r²SCAN predicts that O$_{6}$Pb$_{3}$U (Pnma) has an atomic volume of 18 Å³/atom. Measurements on it find a volume of 17.39 Å³/atom (diffraction).
r²SCAN predicts that FePdSc$_{4}$ (C2/c) has an avg. Bader charge (Sc) of 1.25 e, an avg. Bader charge (Fe) of -2.39 e and an avg. Bader charge (Pd) of -2.61 e.
r²SCAN predicts that PdCuSn2 (P-3m1) has a mean atoms-in-molecules (AIM) basin volume for Pd of 19.9 Å³, a mean atoms-in-molecules (AIM) basin volume for Cu of 14.4 Å³ and a mean atoms-in-molecules (AIM) basin volume for Sn of 21.5 Å³.
r2SCAN+rVV10 predicts that NaTl2US4 (P2/m) has a U-site μ$_{spin}$ magnitude (incl. SOC) of 1.08 μB.
r2SCAN+U gives Rh2O3(II)-type Cr$_{2}$O$_{3}$ a ΔE$_{f}$ of -2.3 eV/atom. Experiment gives Cr2O3 (eskolaite, R-3c) a formation enthalpy of -1134.7 kJ/mol (298 K).
r²SCAN predicts that AgGaSc (Imm2) has a spectral width of the hyperbolic regime of 0.03 eV and a mean imaginary part of the interband dielectric function from 800 to 2500 nm of 32.
r²SCAN predicts that IrZr$_{2}$ (I4/mcm) has an avg. Bader charge (Zr) of 1.17 e and an avg. Bader charge (Ir) of -2.35 e.
r2SCAN+rVV10 predicts that GeSSb (C2/m) has a 4s orbital population per Ge atom (occupied states) of 1.4, a DOS-weighted average of E − E$_{F}$ over occupied Ge 4s states of -9.14 eV, a 4p orbital population per Ge atom (occupied states) of 2.4, a 5s orbital population per Sb atom (occupied states) of 1.8, a DOS-weighted average of E − E$_{F}$ over occupied Sb 5s states of -8.53 eV and a 5p orbital population per Sb atom (occupied states) of 3.1.